Computed values

When VIr2 [C2/m] is calculated with PET-OMAD-S (machine-learned potential), the volume is 13.6 Å³/atom. We ran PET-OMat-S (machine-learned potential) on NiRuAl3 [Cmmm] (1 + 1 superlattice) and found that its volume is 13.4 Å³/atom. When Mn2Al4GaGe [P-3m1] (2 + 2 superlattice) is calculated with r²SCAN (remark: doubtful), the volume is 14.7 Å³/atom. We ran GGA-PBEsol on TiCoRhSi [Cmme] (1 + 1 superlattice) and found that its volume is 12.4 Å³/atom. When AlGaB2N3Sb [R3m] (2 + 2 superlattice) is calculated with r2SCAN+rVV10, the volume is 11.5 Å³/atom. We ran PET-MAD-S 1.6 (machine-learned potential) on wurtzite AlN [P63mc] and found that its volume is 10.4 Å³/atom. In experiments on AlN (P63mc), the volume is 10.43 Å³/atom (diffraction). When NbW3 [Immm] is calculated with GGA-PBEsol, the volume is 16.1 Å³/atom. We ran WC on NaLiB2C2 [P-3m1] (1 + 1 superlattice) and found that its volume is 8.5 Å³/atom. We ran GGA-PBEsol on SrCaMo2O8 [P-1] (2 + 2 superlattice) and found that its volume is 13.5 Å³/atom. We ran HSE06+D3 on ZrTiCl4Br4 [P2] (1 + 1 superlattice) and found that its volume is 30.6 Å³/atom. When HfVNi2Ge2 [Pmm2] (2 + 2 superlattice) is calculated with PET-OMat-S (machine-learned potential), the volume is 14.3 Å³/atom. We ran HSE on Li2GeTe3 [Imm2] and found that its volume is 30.2 Å³/atom.